Calculated properties

Cd3HgZn4Se8 [R3m] (at 6 GPa) was studied in HSE06, where its computed electronic band gap equals 1.29 eV.

In the lab, Ba3GeO (orthorhombic inverse perovskite, Pnma) shows a band gap of 0.58 eV (ceramic, 300 K, diffuse reflectance). Within rSCAN, Ba3GeO [Pm-3m] is found to have a computed electronic band gap of 0.00 eV.

Ba2SrS3 [P-3m1] was studied in HSE06, where its computed electronic band gap equals 3.19 eV.

Within PBE0, BeZnHg3Te5 [Pm] (-3% biaxial strain in the (001) plane) is found to have a computed electronic band gap of 1.33 eV.